Simulation summary

compound	symmetry	method	remark	volume per atom [Å³ per atom]	measured
pyrite-type zinc dioxide	-	PBEsol	-	10	-
Al10IrCuCo8	No. 10	PBEsol	-	12	-
stishovite (silicon(IV) oxide)	No. 136	SOGGA	-	8	volume 7.75 Å³/atom (diffraction)
aluminum orthoarsenate	No. 4	r²SCAN+D4	-	16	AlAsO4 (P3121): volume 13.66 Å³/atom (diffraction)
Zn2ZrMg	No. 123	r²SCAN+SOC	-	18	-
ZnAgCuBr4	No. 16	GFN1-xTB (tight binding)	doubtful: it relaxed to a cell whose proportions differ from the given one's by over 8%	30	-
CaPdAuGa2	P4/nmm	PBEsol	-	19	-
PbSr4Se5	No. 87	PBEsol	-	30	-
BeNa2GeCl6	No. 146	MACE-MPA-0 (machine-learned potential)	-	27	-
Bi2S2Te	No. 160	r²SCAN+D3(BJ)	-	29	-
GaIr4Sc5	No. 123	r2SCAN	-	17	-
AlHg2ZnSr2	No. 187	PET-MAD-S 1.6 (machine-learned potential)	-	27	-
AlGaAg2Y	No. 129	PBEsol	-	19	-
Ge5C3	No. 121	BEEF-vdW	-	15	-
Cd6Te4SSe	No. 8	Stillinger-Weber (force field)	-	31	-
Cu4BaP2	No. 10	r2SCAN	-	17	-